Simulation summary

We ran HSE06 on NiCuBi2 [P-3m1] and found that its formation enthalpy is -0.03 eV per atom.

We ran PBEsol on CuRbSe [P63/mmc, hexagonal] and found that its min. optical phonon freq. at Γ (imag. as negative) is 47.79 1/cm.

When ZnCs2Cl2Br2 [I4/mmm, tetragonal] is calculated with PET-OMAD-S (machine-learned potential), the formation enthalpy is -1.60 eV per atom.

We ran r²SCAN-L on Nb2VCN2 [I4/mmm, tetragonal] and found that its density of electronic states g(E) within roughly 0.2 eV on either side of the Fermi level is 0.544 states/eV per atom.

We ran r²SCAN+rVV10 on InSe (indium monoselenide) [C2/m, monoclinic] and found that its calculated band gap is 1.04 eV. In experiments on InSe (R3m), the band gap is 1.22 eV (modulated reflectance at room temperature).

When Bi4Se4ICl3 [Cm] is calculated with r²SCAN+D3(BJ), the mean interatomic distance between iodine and its 3 nearest neighbouring atoms is 3.241 angstrom and the mean interatomic distance between chlorine and its 3 nearest neighbouring atoms is 2.936 angstrom.

We ran LDA on Pb3Mg2S3Se2 [R-3m, rhombohedral] ((10-10) biaxial strain, ε = -1%) and found that its cell volume per atom is 22.5 A^3/atom.

When Al3VMn2 [P4/mmm, tetragonal] is calculated with r2SCAN, the net magnetic moment μ is 0.91 μ_B/atom.

When CoNiZn2 [P4/mmm] is calculated with OFR2, the cell volume per atom is 11.3 A^3/atom.

We ran PBEsol on InNaFr2F6 [Fm-3m, cubic] and found that its calculated band gap is 5.07 eV.

We ran HSEsol on SiGe4C [P3m1] and found that its θD from elastic constants is 447.6 K.

We ran HSE06 on RbNa2PS4 [I-42m, tetragonal] and found that its calculated direct band gap is 3.832 eV and its reciprocal of the direction-averaged inverse hole effective mass is 1.568 m0.

When MoTi3C2As2 [P3m1, trigonal] is calculated with PBEsol+SOC (remark: doubtful: it includes the strain energy of another functional's geometry), the formation enthalpy is -0.84 eV per atom.

We ran r2SCAN on SnZnCu2Se3Te [Cm, monoclinic] ((001) biaxial strain, ε = -1.2%) (remark: without LO-TO splitting) and found that its highest-frequency Γ mode without LO–TO splitting is 223 1/cm.

We ran r2SCAN on Cu2AgFrTe2 [C2/m, monoclinic] and found that its mean interatomic distance between tellurium and its 3 nearest neighbouring atoms is 2.542 angstrom.

When Al4Pt2Co [R-3m, rhombohedral] ((0001) biaxial strain, ε = +2.4%) is calculated with PBEsol (remark: without LO-TO splitting), the highest-frequency Γ mode without LO–TO splitting is 348 1/cm.